- Pb$_{6}$S$_{5}$Se (C2/m, #12): PET-OMat-S (machine-learned potential) Hill-averaged shear modulus G$_{H}$ 25.34 GPa, polycrystalline Young's modulus (Hill) 64.83 GPa, Poisson's ratio (Voigt–Reuss–Hill average) 0.279, v$_{L}$ (polycrystal) 3.333 km s⁻¹, isotropic aggregate V$_{S}$ 1.845 km s⁻¹, Debye temperature from elastic constants 202.6 K
- AlGa$_{3}$In$_{2}$P$_{6}$ (Cm, #8): MACE-MPA-0 (machine-learned potential) Hill-averaged shear modulus G$_{H}$ 36.84 GPa, polycrystalline Young's modulus (Hill) 95.18 GPa
- ordered ZnTe$_{0.5}$Se$_{0.5}$ (Cm, #8): PBEsol E$_{form}$ -0.52 eV per atom
- NiSi$_{2}$Zr(100) surface (Pmn2$_{1}$, #31), film 7.7 angstroms in thickness: PBE (remark: doubtful: it includes the strain energy of another functional's geometry) surface energy σ 1.31 J m-2
- AgF$_{2}$Li(110) surface (Pmn2$_{1}$, #31), film 8.5 angstroms in thickness: SCAN EA 4.69 eV
- Mg$_{2}$S$_{3}$Zn(11$\bar{2}$0) surface (P$\bar{3}$m1, #164), film 5.4 angstroms in thickness: HSE06@PBE (remark: doubtful: the step to a band edge, which was taken from another method's bands, may not hold here) ionization energy 5.33 eV
- C$_{3}$NTi$_{4}$ (R$\bar{3}$m, #166), S on the N site, site fraction 1/4: PBE (remark: doubtful: it includes the strain energy of another functional's geometry) energy of substitution 2.39 eV
- AgAs$_{2}$CaCo (I$\bar{4}$m2, #119): PBEsol (remark: not the ground state) magnetic moment 0.19 μB per atom
- titania(10$\bar{1}$1) surface (P6$_{2}$22, #180), film 3.9 angstroms in thickness: LAK ionization energy 7.83 eV; vs lab value: TiO2 (phase not stated): ionisation energy = 7.3 eV
- ordered Si$_{0.5}$Sn$_{0.5}$ (Imm2, #44), neutral missing Si atom (site 1 of 3), 30-atom supercell, Si-rich conditions: r²SCAN (remark: doubtful) E$_{form}$ 2.04 eV
- Heusler GeMnNi$_{2}$(110) surface (Fm$\bar{3}$m, #225), film 4.1 angstroms in thickness: CHGNet 0.3.0 (machine-learned potential) surface energy σ 0.86 J m-2
- O$_{4}$SiW(110) surface (I4$_{1}$md, #109), film 4.3 angstroms in thickness: r²SCAN ionization energy 5.98 eV
- AgAl(11$\bar{2}$0) surface (P$\bar{6}$m2, #187), film 4.5 angstroms in thickness: LDA (remark: doubtful) density of electronic states g(E) within roughly 0.2 eV on either side of the Fermi level 0.508 states/eV per atom
- ordered WGe$_{0.75}$Si$_{1.25}$ (Cm, #8), neutral H interstitial, simulation box of 36 atoms: PBEsol density of electronic states g(E) within roughly 0.4 eV on either side of the Fermi level 0.177 states/eV per atom
- AlGa3P2As2 (R3m): PBE ω$_{max}$(Γ) of the simulation cell 422.8 cm^-1
- LaYGeI2 (R3m): MACE-MPA-0+D3(BJ) (machine-learned potential) Hill-averaged shear modulus G$_{H}$ 15.35 GPa, polycrystalline Young's modulus (Hill) 39.92 GPa, c$_{11}$ 59.21 GPa, c$_{12}$ 20.80 GPa, c$_{13}$ 18.70 GPa, c$_{33}$ 65.33 GPa
- 4H-carborundum (P6$_{3}$mc, #186), N on the C site (site 2 of 2), 1-in-16 doping, with -1% equibiaxial strain parallel to (0001): PBE theoretical largest eigenvalue gap in the neighborhood of the Fermi level 1.395 eV, theoretical energy gap between occupied and unoccupied states 0.000 eV; vs lab value: undoped SiC (4H, P63mc): band gap = 3.26 eV (below 5 K)
- GeLiSi(11$\bar{2}$0) surface (R3m, #160), film 7.7 angstroms in thickness: r²SCAN+D3(BJ)-ATM density of electronic states g(E) within roughly 0.2 eV on either side of the Fermi level 0.188 states/eV per atom
- ordered Sn$_{0.5}$Ge$_{0.5}$O$_{2}$(001) surface (I4$_{1}$/a, #88), film 8.0 angstroms in thickness: PBEsol EA 6.62 eV
- potassium aluminum tetrafluoride(100) surface (I$\bar{4}$m2, #119), film 14.6 angstroms in thickness: PBE theoretical energy gap 6.13 eV
- AlCoCu(100) surface (I4mm, #107), film 4.3 angstroms in thickness: PBE surface energy σ 2.13 J m-2
- Co$_{2}$In$_{9}$K (P6/mmm, #191), Ni on the Co site, site fraction 1/4: vdW-DF (remark: doubtful: it includes the strain energy of another functional's geometry) energy of substitution -0.28 eV
- ordered Zr$_{0.5}$Ti$_{0.5}$Se$_{1.5}$S$_{0.5}$ (Amm2, #38): GFN1-xTB (tight binding) (remark: doubtful: it relaxed to a cell whose proportions differ from the given one's by over 8%) density of electronic states g(E) within roughly 0.4 eV on either side of the Fermi level 0.832 states/eV per atom, ω$_{max}$(Γ) of the simulation cell 330.1 cm^-1, E$_{mix}$ (ref. ZrTiS$_{4}$ and ZrTiSe$_{4}$, both Cmmm) -1.475 meV/atom
- NiO (R-3m), Li substituting for Ni, 1 in 14: PBEsol a 2.909 Å, c-axis length 7.092 Å, mean dopant–neighbour distance over the 6 closest atoms 2.132 Å, change in cell volume per atom -0.924 %
- diamond cubic Si (Fd-3m), (110) surface, 7.7 Å film, hydrogen-capped: HSE06@PBE theoretical lowest direct bandgap 1.881 eV; vs lab value: bulk Si (Fd-3m): smallest direct gap = 3.4 eV (298 K, at Γ)
- CdCl$_{2}$Cs$_{2}$F$_{2}$ (I4/mmm, #139): PBE+D3(BJ) c$_{33}$ 69.73 GPa, c$_{44}$ 5.41 GPa, ω$_{max}$(Γ) of the simulation cell 364.1 cm^-1, Poisson's ratio (Voigt–Reuss–Hill average) 0.349, v$_{L}$ (polycrystal) 3.154 km s⁻¹, isotropic aggregate V$_{S}$ 1.520 km s⁻¹
- bcc chromium metal(111) surface, film 6.5 angstroms in thickness: PBEsol work function φ 4.33 eV; vs lab value: Cr (Im-3m): work function = 4.6 eV (average value)
- C$_{7}$Si$_{6}$Sn (R3m, #160), Ga on the Si site (site 4 of 6), Ga doping level: 5.56%: PBEsol a 3.152 Å, c-axis length 54.61 Å, mean dopant–neighbour distance over the 4 closest atoms 2.027 Å, change in cell volume per atom 0.770 %
- Si$_{6}$Ta$_{2}$V(001) surface (C222, #21), film 19.4 angstroms in thickness: PET-MAD-S 1.6 (machine-learned potential) surface energy σ 2.37 J m-2
- KHF2 (I4/mcm): SevenNet-0 (machine-learned potential) mean atomic volume 14.2 A^3/atom; vs lab value: volume = 13.68 Å³/atom (diffraction)
- manganese aluminium boride MAB phase (Cmmm, #65): PBEsol density of electronic states g(E) within roughly 0.4 eV on either side of the Fermi level 0.598 states/eV per atom, degree of spin polarisation around E$_{F}$ 14.70 %, maximum local spin moment 0.362 Bohr magnetons; vs lab value: ordered moment = 0.71 μB (for Mn, 1.6 K, neutron powder diffraction)
- FeB-type hafnium monosilicide(100) surface, film 13.8 angstroms in thickness: r²SCAN work function φ 2.67 eV